BeCdSSe (Pmm2) | DFT (PBEsol) | low-frequency dielectric constant 10
HfO2 (P42/nmc), at 4 GPa | DFT (PBE) (remark: doubtful) | low-frequency dielectric constant 78 [experiment: HfO2 (phase not stated) at ambient pressure: static permittivity 25 (298 K)]
beta-AgI | DFT (PBEsol) (remark: doubtful) | low-frequency dielectric constant 7 [experiment: static permittivity 7 (β, wurtzite)]
w-AlN, lattice fixed to that of GaN | DFT (PBEsol) | low-frequency dielectric constant 10 [experiment: unstrained AlN (P63mc): static permittivity 8.9]
ordered AlP$_{0.5}$As$_{0.5}$ (R3m), lattice fixed to that of Ga$_{2}$PAs | DFT (PBE) | low-frequency dielectric constant 11
Ga$_{5}$InP$_{5}$As (P3m1) | DFT (PBE) (remark: doubtful) | low-frequency dielectric constant 14
ordered Li$_{3}$OCl$_{0.5}$Br$_{0.5}$ (P4/mmm), +3.6% strain applied along the [001] axis | DFT (PBE) | low-frequency dielectric constant 17
ZnMg$_{2}$O$_{3}$ (P$\bar{3}$m1) | RPBE+D4 | low-frequency dielectric constant 15
chalcopyrite MgSiP$_{2}$ (I$\bar{4}$2d), ε$_{biax}$ = +3% in the (001) plane, all other strains zero | DFT (PBE) | low-frequency dielectric constant 12
AgYO$_{2}$ (P6$_{3}$/mmc) | DFT (PBE) | low-frequency dielectric constant 11
chalcopyrite NaPN$_{2}$, -0.8% equibiaxial strain in (001) | DFT (PBEsol) | low-frequency dielectric constant 10
Ti$_{2}$Si$_{3}$C$_{5}$ (P3m1), external pressure of 5 GPa | DFT (PBEsol) (remark: doubtful) | low-frequency dielectric constant 18
ordered Sc$_{0.5}$Al$_{0.5}$N (P3m1), lattice fixed to that of GaAlN$_{2}$ | DFT (PBEsol) | low-frequency dielectric constant 10
cubic K$_{2}$SiF$_{6}$, +1.6% strain along [001], no Poisson relaxation | DFT (PBE) | low-frequency dielectric constant 6
rock-salt NaCl (Fm-3m) | PBE+D3 | low-frequency dielectric constant 7 [experiment: static permittivity 5.9 (halite, at 1 MHz)]
NbNa$_{3}$S$_{4}$ (P$\bar{4}$3m) | DFT (PBEsol) | low-frequency dielectric constant 3
ordered Hf$_{0.5}$Ti$_{0.5}$O$_{2}$ (Pmc2$_{1}$), ε$_{biax}$ = +1.5% in the (100) plane, all other strains zero | r2SCAN meta-GGA | low-frequency dielectric constant 22 [experiment: unstrained Hf0.5Ti0.5O2 (Pbcn): static permittivity 33.3 (ceramic, quenched (high) form)]
LiBGeO$_{4}$ (I$\bar{4}$), applied [110]–[001] shear of +4.5% | DFT (PBE) | low-frequency dielectric constant 7 [experiment: unstrained LiBGeO4 (I-4): static permittivity 6.28 (polycrystal, 97% dense, Hakki-Coleman microwave resonator)]
TiSiC2 (P3m1), on the lattice of HfSiC2 | DFT (PBE) (remark: doubtful) | low-frequency dielectric constant 23
SnZrO3 (R3m), +1% biaxial strain in the (0001) plane | DFT (PBEsol) | low-frequency dielectric constant 26
rhombohedral TiBaO$_{3}$, -1% strain applied along the [0001] axis | DFT (PBE) (remark: doubtful) | low-frequency dielectric constant 35 [experiment: unstrained TiBaO3 (trigonal, R3m): static permittivity 500 (173 to 203 K, approximate, below 1e8 Hz)]
BeSO4 (I-4), -3% uniaxial strain along [110] | DFT (PBEsol) | low-frequency dielectric constant 4
GeS$_{2}$ (P4$_{2}$/nmc) | PBE+D3(BJ) (remark: doubtful) | low-frequency dielectric constant 10
ordered Ga$_{0.5}$Al$_{0.5}$N (C2/m) | DFT (PBEsol) | low-frequency dielectric constant 30
ZrO2 (Pca21), +1.6% uniaxial strain along [001], other dimensions held | DFT (PBE) | low-frequency dielectric constant 31 [experiment: unstrained ZrO2 (phase not stated): static permittivity 25 (approximate value)]
matlockite-type BaFCl, lattice fixed to that of BaFBr | DFT (PBEsol) | low-frequency dielectric constant 12
α-V$_{2}$O$_{5}$, external pressure of 2 GPa | r²SCAN+D3(BJ)-ATM | low-frequency dielectric constant 19 [experiment: V2O5 (Pmmn) at ambient pressure: static permittivity 13.84]
3R-MoSe$_{2}$, ε$_{biax}$ = +2% in the (0001) plane, all other strains zero | PBE+D3(BJ) | low-frequency dielectric constant 15 [experiment: unstrained MoSe2 (P63/mmc): static permittivity 20 (in the basal plane)]
AuLaO$_{2}$ (R$\bar{3}$m), external pressure of 10 GPa | r2SCAN meta-GGA | low-frequency dielectric constant 11
CdZn3Te4 (P3m1), +2.4% biaxial strain in the (0001) plane | DFT (PBEsol) (remark: doubtful) | low-frequency dielectric constant 12
antifluorite K$_{2}$Se | DFT (PBE) | low-frequency dielectric constant 6
ordered Ga$_{0.5}$Al$_{0.5}$P (P$\bar{4}$m2) | DFT (PBE) | low-frequency dielectric constant 12